Computed values

Calculations on Ge1 O4 Zr1 (space group No. 141) with PBE yield a density of 5.22 g/cm³, an energy above competing phases of 2 meV/atom and a cohesive energy of 6.25 eV/atom. Calculations on Ba1 Lu2 O5 Zn1 (space group No. 99) with r²SCANh yield a net magnetic moment of 0.0 μB/atom. With r2SCAN, we obtain for Cu3 Sb2 Zn1 (space group No. 115) a volume of 17 Å³/atom. Calculations on Cs1 Cu1 S2 (space group No. 71) with r2SCAN yield a largest atomic moment of 0.15 μB, a magnetisation of 0.05 T, a size of the spin polarisation at Fermi level of 5 % and a lead of parallel spins over the best other order of 1 meV per magnetic atom. With optB86b-vdW, we obtain for Rh3 Te4 (space group No. 12) a formation energy of -0.3 eV/atom. With HSE06, we obtain for Cd1 F6 Pb2 (space group No. 189) a calculated least direct gap of 4.27 eV. Calculations on C12 Cl1 F15 Si4 (space group No. 1) with r²SCAN+rVV10 yield a volume of 13 Å³/atom. Calculations on AgScTi2Te6 (space group P-31m) with r²SCAN+rVV10 yield a net magnetic moment of 0.0 μB/atom. Experiment gives C2 Mn1 N2 (Pn-3m) a formation enthalpy of 60.7 kJ/mol (single crystal, 298 K). Calculations on C2 Mn1 N2 (space group No. 215) with r2SCAN yield a formation energy of 0.1 eV/atom. With PBE, we obtain for half-Heusler ScAuSn (space group No. 216) a calculated least direct gap of 1.26 eV. Measurements on Bi1 I1 Te1 (P3m1) find a density of 6.91 g/cm³. Measurements on Bi1 I1 Te1 (P-3m1) find a band gap of 0.38 eV. Calculations on Bi1 I1 Te1 (space group No. 156) with HSE06+D3 yield a calculated least direct gap of 1.56 eV, a density of 7.21 g/cm³ and an energy above competing phases of -21 meV/atom. With r²SCAN+rVV10, we obtain for Cl4 K1 Tl1 Zn1 (space group No. 11) a calculated band gap of 4.7 eV. Calculations on olivine-type LiCoPO4 (element: Li) with r²SCAN+U yield an energy above rivals once emptied of Li of 53 meV per atom. With PBE, we obtain for Hf1 O1 S1 (space group No. 129) a net magnetic moment of 0.0 μB/atom. Calculations on LuPdIn (space group P-62m) with r2SCAN yield a volume of 21 Å³/atom. Calculations on Be1 Br2 Li2 Te1 (space group No. 186) with r2SCAN yield a net magnetic moment of 0.0 μB/atom. Calculations on Os3 Te8 (space group No. 148) with r2SCAN yield a volume of 25 Å³/atom. Calculations on Eu2 Li1 O6 Sb1 (space group No. 146) with PBEsol yield an energy to lift an f electron into the empty bands, in the Hubbard-I limit of 8.6 eV. Calculations on NaOsMoO6 (space group P3) with r²SCAN+U yield a density of 5.76 g/cm³ and an energy above competing phases of 120 meV/atom. Calculations on F6 Ga1 Ta1 (space group No. 225) with PBE0 yield a calculated least direct gap of 6.46 eV, a density of 3.16 g/cm³ and an energy above competing phases of -15 meV/atom. Calculations on Bi2 Li5 Pb1 Yb2 (space group No. 107) with r²SCAN+rVV10 yield a volume of 22 Å³/atom. With r2SCAN, we obtain for NpFeB4 (space group Pbam) (remark: the magnetic order is undecided) a net magnetic moment of 0.8 μB/atom. Calculations on WF4 (space group Fmmm) with r²SCAN+U+rVV10 yield a largest atomic moment of 0.87 μB, a magnetisation of 0.00 T and a lead of parallel spins over the best other order of -63 meV per magnetic atom. Experimentally, I1 S1 Sb1 (Pnma) has a volume of 29.49 Å³/atom (diffraction). With rev-vdW-DF2, we obtain for I1 S1 Sb1 (space group No. 166) a volume of 31 Å³/atom.